Calculated properties

When ZnS0.2Se0.8 (P63mc) is measured, the band gap is 2.84 eV (nanostructure, UV-vis absorption edge). DFT-PBEsol gives Zn5SSe4 (R3m) a theoretical smallest direct gap of 1.276 eV. Measurements on GaP0.25As0.75 (alloy, F-43m) find a band gap of 1.72 eV (film, photoluminescence). GW (G0W0@PBE) gives ordered GaP0.25As0.75 (P3m1, trigonal) (at 3 gigapascals) a theoretical smallest direct gap of 1.339 eV. hybrid DFT (HSE06) predicts that GeSi5 (P-6m2) has a theoretical smallest direct gap of 1.511 eV. HSE06@PBE predicts that a 2D slab of indium(II) sulfide (InS) (uniaxial strain εyy = +0.75%, y in-plane and ⊥ shortest lattice vector) has a theoretical smallest direct gap of 2.852 eV. PBE0@PBE predicts that SnBi2PbO6 (R32, rhombohedral) (at 5 gigapascals) has a theoretical smallest direct gap of 2.291 eV. HSE06@PBE predicts that TaNaSO2 (P4/mmm, tetragonal) (-1% (110) biaxial strain) has a theoretical smallest direct gap of 2.577 eV. DFT-PBEsol predicts that ordered CuIn0.5Al0.5O2 (P-3m1, trigonal) has a theoretical smallest direct gap of 1.321 eV. GW (G0W0@PBE) predicts that Sn3HfO8 (Cmmm, orthorhombic) has a theoretical smallest direct gap of 2.073 eV. B3PW91 predicts that ordered Sn0.25Si0.25Ge0.5 (I-42d, tetragonal) (-1% axial strain in the [001] direction) has a theoretical smallest direct gap of 1.100 eV. GW (G0W0@PBE) predicts that CaMgFeH6 (F-43m) (+1.5% biaxial strain in the (110) plane) has a theoretical smallest direct gap of 2.606 eV. Measurements on TlCl (CsCl structure, Pm-3m) find a smallest direct gap of 3.41 eV (4.2 K, X6+ to X6-). DFT-PBEsol predicts that TlCl (Fm-3m) has a theoretical smallest direct gap of 2.020 eV. HSE06@PBE gives LiAgSb2F12 (R-3m, rhombohedral) (at 7.5 gigapascals) a theoretical smallest direct gap of 3.656 eV.